Computed values

crystal, space group, theory, remark, theoretical band gap [eV], experiment
ε-VO(PO4), Cc, an optimally tuned hybrid, -, 4.2, -
SrTeO4, Pbcn, DFT (r2SCAN), -, 3.2, -
cubic Ac3Ag3Bi4 intermetallic, I-43d, DFT (r2SCAN), -, 0.8, -
monoclinic Ti2FeRu3Rh2B2, P2/m, DFT (r2SCAN), -, 0.0, -
orthorhombic lithium neodymium titanium oxide (LiNdTi2O6), Pmc21, hybrid DFT (HSE06), 4f levels left out, 4.8, -
tetragonal Ag2BeGeSe4, I-4, DD-r²SCANH with spin-orbit coupling, -, 1.8, -
monoclinic bismuth iron oxide (Bi5Fe2O12), C2/m, r²SCAN+U, -, 0.0, -
rhombohedral MgZnTeSe, R3m, evGW0, -, 3.2, -
tetragonal mercury beryllium selenide (HgBeSe2), I-42d, hybrid DFT (HSE06), -, 1.9, -
orthorhombic rubidium silver oxide (RbAgO2), Cmcm, DD-r²SCANH with spin-orbit coupling, -, 3.8, -
Zr6PtGa, P4/mmm, DFT (r2SCAN), -, 0.0, -
rhombohedral gadolinium lutetium bismuth oxide (Gd15LuBi16O48), R3, hybrid DFT (HSE06), -, 3.9, -
orthorhombic Cd3Zn2TeSe4, Imm2, hybrid DFT (HSE06), -, 1.3, -
B2 ScIr, -, DFT (PBEsol), -, 0.0, -
delafossite AgScO2, R-3m, G0W0 with spin-orbit coupling, -, 3.7, "optical gap = 3.8 eV (powder, diffuse reflectance)"
monoclinic Na3Co2SbO6, C2/m, hybrid DFT (HSE06), -, 3.1, -